DFT results

Na₂Hf₃Cl₈ [R3m, no. 160], (11-20) plane strained biaxially by +3% | r²SCAN | volume 23.9 Å^3/atom
HfRuSe₄ [P4/mmm, no. 123] | GGA-PBE | volume 21.1 Å^3/atom
KLaRu₂O₆ [Amm2, no. 38], (001) plane strained biaxially by +3.6% | GGA-PBE | volume 13.0 Å^3/atom
CoMnO3 [R-3] | GGA-PBEsol (remark: not the ground state) | volume 9.3 Å^3/atom
Sm6Hf3W4Ni [P63/mmc] | GGA-PBE | volume 23.1 Å^3/atom
Ni₄N [P-43m, no. 215] | GGA-PBE | volume 10.9 Å^3/atom
Ta₂Nb₄O₁₅ [Cm, no. 8] | GGA-PBEsol | volume 12.7 Å^3/atom
cubic CaTiO3 [Pm-3m] | GGA-PBEsol | volume 11.4 Å^3/atom [experiment: CaTiO3 (Pnma): volume = 11.18 Å³/atom (298 K, diffraction)]
MnNi₂SnS₆ [Cm, no. 8], (001) plane strained biaxially by +3% | rev-vdW-DF2 | volume 17.6 Å^3/atom
HfNbC₂ [Fmmm, no. 69] | GGA-PBE | volume 11.8 Å^3/atom
ScGaAl2N4 [P-42m], -1.6% biaxial strain in the (001) plane | GGA-PBEsol | volume 11.5 Å^3/atom
BaTiO₂S [P4/mmm, no. 123], pressurized to 10 GPa | CHGNet 0.3.0 (machine-learned potential) | volume 15.3 Å^3/atom
ZnHgSSe [R3m], -1% uniaxial strain along [11-20] | Stillinger-Weber (force field) | volume 23.9 Å^3/atom
Sr₄In₂PN [Amm2, no. 38], uniaxial [100] strain of +2% | GGA-PBE | volume 30.8 Å^3/atom
Zr₂SiGe [Pmmm, no. 47] | r²SCAN | volume 18.8 Å^3/atom
In3Sb [Pmm2], -1.2% biaxial strain in the (100) plane | GGA-PBEsol | volume 26.2 Å^3/atom
Ta₃Nb₄N₇ [I4/mmm, no. 139], I4/mmm-ordered, unlike-pair fraction 38% | GGA-PBE | volume 10.8 Å^3/atom
LuTaO₄ [P2/c, no. 13], uniaxial [100] strain of -1.5% | GGA-PBE (remark: doubtful: this method may have relaxed the cell to another structure than the given one) | volume 12.6 Å^3/atom [experiment: unstrained LuTaO4 (P2/c): volume = 11.92 Å³/atom (diffraction)]
C15 CaAl₂ [Fd-3m, no. 227] | r²SCAN | volume 21.3 Å^3/atom [experiment: volume = 21.49 Å³/atom (diffraction)]
Hf₃ZrO₈ [P-42m, no. 111], (001) plane strained biaxially by -2.25% | GGA-PBE | volume 11.1 Å^3/atom
Ta₂NbCrN₄ [P3m1, no. 156], (11-20) plane strained biaxially by -1.5% | SevenNet-0 (machine-learned potential) (remark: doubtful: it relaxed to a cell whose proportions differ from the given one's by over 8%) | volume 11.9 Å^3/atom
Si₃C₅ [P-43m, no. 215], (001) plane strained biaxially by -1.5% | WC | volume 9.0 Å^3/atom
HfTiN [Cmmm, no. 65], uniaxial [001] strain of +1.2% | PET-OMat-S (machine-learned potential) | volume 14.0 Å^3/atom
Li6S2HI [C2], -1.5% biaxial strain in the (001) plane | PBEsol+D3 | volume 17.0 Å^3/atom